MgNiO$_{2}$ (R-3m, No. 166); MACE-MPA-0 (machine-learned potential); volume 9.7 Å³ per atom
Ba2ZrTiO6 (Amm2), -1% uniaxial strain along [100]; DFT-PBE; volume 14.4 Å³ per atom
Si$_{2}$CO$_{6}$ (C222, No. 21); DFT-r2SCAN; volume 11.5 Å³ per atom
CuSn (P6/mmm, No. 191), +2.4% biaxial strain in the (0001) plane; DFT (LDA); computed band gap 0.00 eV
ordered CsCl$_{0.8}$I$_{0.2}$ (P4/mmm, No. 123); DFT-PBE; electron effective mass 0.43 electron masses
ordered AlP$_{0.5}$As$_{0.5}$ (P3m1, No. 156); PET-OMat-S (machine-learned potential); formation energy -0.55 eV per atom
Mg3MnGe2O8 (P21/c); PBE+U; largest spin moment on one atom 4.620 μB
CoNi$_{3}$Si$_{8}$ (Cmmm, No. 65), +4.5% uniaxial strain along [010]; DFT (LDA); density of states within about 0.4 eV of the Fermi level 0.222 states/eV per atom
MgCdZnO$_{3}$ (P3m1, No. 156), -1% biaxial strain in the (0001) plane; PET-OMat-S (machine-learned potential); volume 11.0 Å³ per atom
NaHgAs (P4/nmm); DFT-PBEsol; lowest optical phonon at the zone centre (negative if imaginary) -36.17 cm⁻¹
indium(II) selenide (InSe), 2D slab; DFT (LDA) (remark: without LO-TO splitting); highest zone-center phonon 232 cm⁻¹
Heusler LiAg$_{2}$Sn; DFT-r2SCAN (remark: doubtful: it includes the strain energy of another functional's geometry); formation energy -0.19 eV per atom
TlGaSeTe (R3m, No. 160); PET-OMAD-S+D3(BJ) (machine-learned potential); formation energy -0.19 eV per atom
In4Bi3Sb (P-43m); r2SCAN+D3(BJ)-ATM; bulk modulus 39 GPa
Cd7Si (P4/mmm), -0.5% uniaxial strain along [001]; DFT-PBEsol (remark: doubtful: the k-mesh, or the interpolation on it, may be too coarse); lattice constant a 4.331 Å; lattice constant c 8.715 Å; mean distance to the nearest neighbour 3.052 Å; shortest distance from Si to its first shell of neighbours 3.049 Å; longest distance from Si to its first shell of neighbours 3.063 Å
HfNbTi2O8 (Cmm2), at 2.5 GPa; DFT-PBEsol; volume 11.1 Å³ per atom
ordered Hf$_{0.5}$Ti$_{0.5}$VSi$_{4}$ (Cm, No. 8), +1% biaxial strain in the (001) plane; DFT-r2SCAN; volume 14.2 Å³ per atom
ReMoS3Se (P3m1); DFT-PBE; magnetic moment 0.02 μB per atom
MoVS$_{4}$ (P-6m2, No. 187), +1% biaxial strain in the (0001) plane; PBE+D3(BJ); volume 17.1 Å³ per atom
zinc-blende cadmium monoxide; DFT-PBE; volume 17.1 Å³ per atom; vs observed: CdO (Fm-3m): volume = 12.95 Å³/atom (diffraction)
CdIn$_{2}$Se$_{2}$Te$_{2}$ (Aem2, No. 39); DFT-PBE (remark: doubtful); hole mass (harmonic mean over directions) 0.200 m_e
ordered Sc$_{0.5}$In$_{0.5}$N (P4/mmm, No. 123); DFT (LDA); lowest optical phonon at the zone centre (negative if imaginary) 148.2 cm⁻¹
Pd (Fm-3m); DFT-r2SCAN; density of states within about 0.2 eV of the Fermi level 2.076 states/eV per atom; mean Fermi velocity 2.880 10⁵ m/s
ordered CuGa$_{0.5}$Al$_{0.5}$Se$_{2}$ (I-4, No. 82), +3% uniaxial strain along [100]; GLLB-SC; computed band gap 1.60 eV; vs observed: unstrained CuGa0.5Al0.5Se2 (alloy): band gap = 2.21 eV (single crystal, 10 K, from A exciton series, wavelength-modulated reflectivity)
TaZrSi$_{2}$ (R-3m, No. 166), +2% biaxial strain in the (0001) plane, other dimensions held; MACE-MPA-0 (machine-learned potential); lowest optical phonon at the zone centre (negative if imaginary) 126.1 cm⁻¹
MnFeNi$_{6}$ (P4/mmm, No. 123), +2.4% biaxial strain in the (110) plane; SCAN; magnetic moment 1.39 μB per atom
elemental selenium (Se) (P3$_{1}$21, No. 152); DFT-r2SCAN (remark: doubtful: it relaxed to a cell whose proportions differ from the given one's by over 8%); computed smallest direct gap 1.524 eV; vs observed: smallest direct gap = 1.95 eV (at an unstated temperature)
SbBN$_{2}$ (P-3m1, No. 164), +3% uniaxial strain along [0001]; rev-vdW-DF2; volume 14.5 Å³ per atom
Cs$_{2}$LiScCl$_{6}$ (R-3m, No. 166); DFT (LDA); formation energy -2.31 eV per atom
magnesite (magnesium carbonate); MACE-MPA-0 (machine-learned potential); shear modulus (Hill average) 60.32 GPa; Young's modulus (Hill average) 152.4 GPa; Poisson's ratio (Hill average) 0.263; longitudinal speed of sound in a polycrystal 8.044 km/s; transverse speed of sound in a polycrystal 4.562 km/s; elastic Debye temperature 709.1 K; vs observed: shear modulus = 69.9 GPa (Brillouin scattering), Young's modulus = 169.7 GPa (magnesite), Poisson's ratio = 0.247 (magnesite), longitudinal speed of sound = 8.2 km/s (magnesite), transverse speed of sound = 4.75 km/s (magnesite), Debye temperature = 746.8 K (single crystal, 298 K, from elastic constants, Hill average from single-crystal elastic constants, ultrasonic pulse)
VTiSSe3 (P3m1); DFT (LDA); computed band gap 0.00 eV
rock-salt hafnium(III) nitride; DFT-PBE; density of states within about 0.2 eV of the Fermi level 0.305 states/eV per atom; mean Fermi velocity 10.83 10⁵ m/s